Computed values

Calculations on CoNi2Pt3Cu6 (C2/m) with HSE06 yield a density of states within about 0.4 eV of the Fermi level of 0.290 states/eV per atom, a spin polarisation near the Fermi level of -11.90 % and a largest spin moment on one atom of 2.140 μB.
With EAM (force field), we obtain for Au4 Pt1 (I4/m) (biaxially strained by -0.75% in the (100) plane) (remark: without LO-TO splitting) a highest zone-center phonon of 131 cm-1.
Calculations on C1 Hf3 N2 (Immm) with PET-OMat-S (machine-learned potential) yield a lowest optical phonon at the zone centre (negative if imaginary) of 128.3 cm⁻¹.
With PBEsol, we obtain for CrTiSi3C5 (P3m1) (-0.5% biaxial strain in the (0001) plane) a largest spin moment on one atom of 1.671 μB, an energy relative to the unstrained cell of 0.764 meV/atom and a mean in-plane stress, positive in tension of -2.241 GPa.
With PBEsol, we obtain for HfMo2TiN2 (Pm) (on the lattice of HfZr2TiN2) an electron-phonon coupling constant λ of 0.832 and an electrons' mean free path at 300 K of 1.720 nm.
With PBEsol, we obtain for C1 N3 Ru1 W3 (Amm2) a density of states within about 0.2 eV of the Fermi level of 0.511 states/eV per atom.
Calculations on BaTiS3 (C2/m) with HSE06 yield a volume of 23.4 Å³/atom. In the lab, BaTiS3 (P63/mmc) shows a volume of 22.92 Å³/atom (diffraction).
With evGW0@r²SCAN, we obtain for As1 B3 P1 Sb1 (Cm) a theoretical band gap of 1.30 eV.
Calculations on MgCd2PClI2 (Pm) with PBEsol (remark: doubtful) yield a hole mass (harmonic mean over directions) of 0.416 m_e.
With PBEsol, we obtain for B2 Ga1 N2 P1 (I-4m2) (remark: doubtful) a static dielectric constant of 11.7.
With AM05, we obtain for Ag1 O4 P1 Sr1 (I-4) a mean electronic relative permittivity of 2.754, a long-wavelength refractive index (mean over directions) of 1.660 and a birefringence (extraordinary less ordinary index) of -0.027.
With r²SCAN+D3(BJ), we obtain for ordered Al2Se1.5S1.5 (Cm) ([001] axis strained uniaxially by +1%) a lowest optical phonon at the zone centre (negative if imaginary) of 55.34 cm⁻¹.